At the MS1 level, NbNi2Fe in No. 123 shows a net moment of 0.53 μB per atom.
At the MS0 level, TiMnRh2 in No. 123 (remark: not the ground state) shows a net moment of 1.16 μB per atom.
At the PBEsol+SOC level, Hf2VS6 in R-3 shows a net moment of 0.11 μB per atom.
In the lab, VPt3 (Pm-3m) at ambient pressure shows a saturation moment per atom of 0.025 μB (4.2 K, high-field magnetization to 150 kOe). At the DFT (LDA) level, VPt3 in Pm-3m (at 1.5 GPa) shows a net moment of 0.32 μB per atom.
At the GAM level, Ni7Pt2 in P-31m shows a net moment of 0.64 μB per atom.
At the DFT-r2SCAN level, ScFeC2 in Amm2 (+0.8% biaxial strain in the (001) plane) shows a net moment of 0.40 μB per atom.
According to r2SCAN+SOC, ordered Fe3Ga0.5In0.5 in No. 123 has a net moment of 1.89 μB per atom.
At the DFT (LDA) level, CsCrTe2 in No. 160 (+1% biaxial strain in the (0001) plane) shows a net moment of 0.75 μB per atom.
According to WC, MnCoGa in I4mm has a net moment of 1.40 μB per atom.
According to rev-vdW-DF2, Mn2CrTe6 in No. 12 has a net moment of 0.93 μB per atom.
At the HSE12s level, Pu3Ge in No. 99 shows a net moment of 0.00 μB per atom.
At the DFT (LDA) level, Mn2PdNiSb2 in No. 160 (+2% biaxial strain in the (0001) plane) shows a net moment of 1.34 μB per atom.
According to DFT-PBEsol, Rb5RhTeO2 in No. 123 has a net moment of 0.22 μB per atom.
According to DFT-HSE06, Ag3RhCo6 in No. 156 (on the lattice of Ir3RhCo6) has a net moment of 1.32 μB per atom.
At the r2SCANh level, MgCrF5 in No. 15 (spins up-down-up-down) shows a net moment of 0.00 μB per atom.
At the rev-vdW-DF2 level, MoSnSe4 in No. 44 shows a net moment of 0.18 μB per atom.
At the rMS-RPBEl level, Pd3Pt2Ni3 in No. 160 (spins ferromagnetic) shows a net moment of 0.51 μB per atom.
According to HSE06+D3, CuSnO2 in No. 74 (remark: not the ground state) has a net moment of 0.25 μB per atom.
According to SCAN, Sc5CoGa4 in No. 123 has a net moment of 0.06 μB per atom.
At the DFT-r2SCAN level, CeAuOS in Cmme shows a net moment of 0.25 μB per atom.
According to rev-vdW-DF2, CrMn2Cl6 in No. 12 has a net moment of 1.55 μB per atom.
According to AM05, Fe2ZrGa2 in No. 139 has a net moment of 0.82 μB per atom.
According to MS-PBEl, CoNiSn in No. 216 (remark: not the ground state) has a net moment of 0.71 μB per atom.
Experiment gives Co2FeSi (Fm-3m) a saturation moment per atom of 1.48 μB (1.8 K, SQUID magnetometry). According to BEEF-vdW, Co2FeSi in No. 225 has a net moment of 1.38 μB per atom.